LuScGa2O6 (P-3m1); MACE-MPA-0 (machine-learned potential); Voigt–Reuss–Hill shear modulus 78.77 GPa; Young's modulus (Voigt–Reuss–Hill average) 204.3 GPa; maximum zone-centre vibrational frequency of the computational cell 651.5 cm^-1; VRH Poisson's ratio 0.297; isotropic aggregate V_P 6.506 km s⁻¹; polycrystalline transverse sound velocity 3.497 km s⁻¹
Cu5Zn2 (#12); PET-OMat-S (machine-learned potential); Voigt–Reuss–Hill shear modulus 39.26 GPa; Young's modulus (Voigt–Reuss–Hill average) 106.5 GPa
HfZr3N4 (#221); PET-OMat-S (machine-learned potential); Voigt–Reuss–Hill shear modulus 131.2 GPa; Young's modulus (Voigt–Reuss–Hill average) 333.6 GPa; maximum zone-centre vibrational frequency of the computational cell 474.3 cm^-1; ΔE_mix vs. Fm-3m ZrN and Fm-3m HfN 0.968 meV atom⁻¹; VRH Poisson's ratio 0.272; isotropic aggregate V_P 6.902 km s⁻¹
AlInGa8Sb10 (#6); PET-OMat-S (machine-learned potential); Voigt–Reuss–Hill shear modulus 27.04 GPa; Young's modulus (Voigt–Reuss–Hill average) 67.05 GPa; maximum zone-centre vibrational frequency of the computational cell 300.8 cm^-1; ΔE_mix vs. R3m InGa4Sb5 and R3m AlGa4Sb5 -0.345 meV atom⁻¹
YScInN3 (#47); MACE-MPA-0 (machine-learned potential); Voigt–Reuss–Hill shear modulus 116.7 GPa; Young's modulus (Voigt–Reuss–Hill average) 286.9 GPa; maximum zone-centre vibrational frequency of the computational cell 578.6 cm^-1; ΔE_mix vs. Pmmm Sc2InN3 and Pmmm Y2InN3 19.32 meV atom⁻¹; VRH Poisson's ratio 0.229; isotropic aggregate V_P 7.353 km s⁻¹
MgIn2TiN4 (P-6m2); PET-OMAD-S (machine-learned potential); Voigt–Reuss–Hill shear modulus 50.28 GPa; Young's modulus (Voigt–Reuss–Hill average) 136.0 GPa; C11 231.0 GPa; C12 179.3 GPa; C13 94.55 GPa; C33 207.8 GPa
beta-Ge3N4 (P63/m); SevenNet-l3i5 (machine-learned potential); Voigt–Reuss–Hill shear modulus 72.70 GPa; Young's modulus (Voigt–Reuss–Hill average) 190.3 GPa; C11 262.3 GPa; C12 136.6 GPa; C13 85.37 GPa; C33 359.2 GPa; vs measured: Ge3N4 (Fd-3m): shear modulus 188 GPa (laser ultrasonics)
ScGaO3 (#12); SevenNet-0 (machine-learned potential); Voigt–Reuss–Hill shear modulus 59.44 GPa; Young's modulus (Voigt–Reuss–Hill average) 155.9 GPa; maximum zone-centre vibrational frequency of the computational cell 689.3 cm^-1